DFT results

With HSE06, we obtain for a freestanding sheet of BiSbTe3 (2L, θ = 180°, Te atop Te) a theoretical energy gap of 1.0 eV.
Calculations on ordered Zn0.5Hg0.5S0.5Te0.5 (P3m1) with HSE06 yield a theoretical energy gap of 0.6 eV.
Calculations on ordered Sn0.5Ge0.5S0.25Se0.75 (Pm) (2/2 superlattice) with GW (G₀W₀@PBE) yield a theoretical energy gap of 0.8 eV.
Calculations on ordered Sn0.25Ge0.75Se0.5S0.5 (Pm) with rev-vdW-DF2 yield a theoretical energy gap of 0.8 eV.
Calculations on HfVO4 (I-4m2) with PBEsol yield a theoretical energy gap of 0.0 eV.
Calculations on a freestanding sheet of Bi2Te3 with LDA (VWN) yield a theoretical energy gap of 1.0 eV.
With PBE, we obtain for SnPbGe2P2As2 (Cm) (2/2 superlattice) a theoretical energy gap of 0.0 eV.
Calculations on RbLiSe (P4/nmm) with GW (G₀W₀@PBE) yield a theoretical energy gap of 3.8 eV.
With PBEsol, we obtain for TiPtSe2Te2 (P3m1) (1/1 superlattice) a theoretical energy gap of 0.0 eV.
Calculations on a freestanding sheet of BiSbSe2Te (2L, θ = 180°, Se atop Se) with PBEsol+D3(BJ) yield a theoretical energy gap of 0.7 eV.
With PW91, we obtain for HfTiO4 (P-4m2) a theoretical energy gap of 2.4 eV. In the lab, HfTiO4 (orthorhombic, Pbcn) shows an optical gap of 3.42 eV (film, annealed, indirect allowed transition, XPS Hf:Ti 0.38:0.62, optical absorption).
With RPBE, we obtain for NiAgCu2 (I4/mmm) a theoretical energy gap of 0.0 eV.
Calculations on a sheet of BiSbSTe2 (two layers, parallel, Te over Sb) with PBE+D3(BJ) yield a theoretical energy gap of 0.5 eV.
With HSE06, we obtain for a sheet of MoSSe (two layers, turned 180°, S over a hollow) a theoretical energy gap of 1.4 eV.
Calculations on GeSiO4 (Pmn21) with HSE06@PBE yield a theoretical energy gap of 4.9 eV.
Calculations on ordered LiTa0.5Nb0.5O3 (R3) with HSE06 yield a theoretical energy gap of 5.0 eV.
With r²SCAN, we obtain for PbHfO3 (P4mm) a theoretical energy gap of 2.7 eV. In experiments on PbHfO3 (perovskite, Pbam), the band gap is 3.4 eV (optical measurement).
With PBE, we obtain for Ba2F2IBr (P21/m) (2/2 superlattice) a theoretical energy gap of 4.2 eV.
Calculations on WC-type TaC (P-6m2) with RPBE yield a theoretical energy gap of 0.0 eV.
Calculations on ordered Cs0.5Rb0.5AuTe (Pmm2) (1/1 superlattice) with HSE06 yield a theoretical energy gap of 1.7 eV.
Calculations on SrSeS (Cmmm) (1 + 1 superlattice) with optB88-vdW yield a theoretical energy gap of 0.9 eV.
With HSE06, we obtain for a freestanding sheet of Sb2Se2Te (bilayer, one layer rotated by 180°, Se directly above Te) a theoretical energy gap of 0.9 eV.
Calculations on YScIn2N4 (Cm) with PBE yield a theoretical energy gap of 1.1 eV.
With PBE, we obtain for Ag4TiSe4 (I-42m) a theoretical energy gap of 1.1 eV.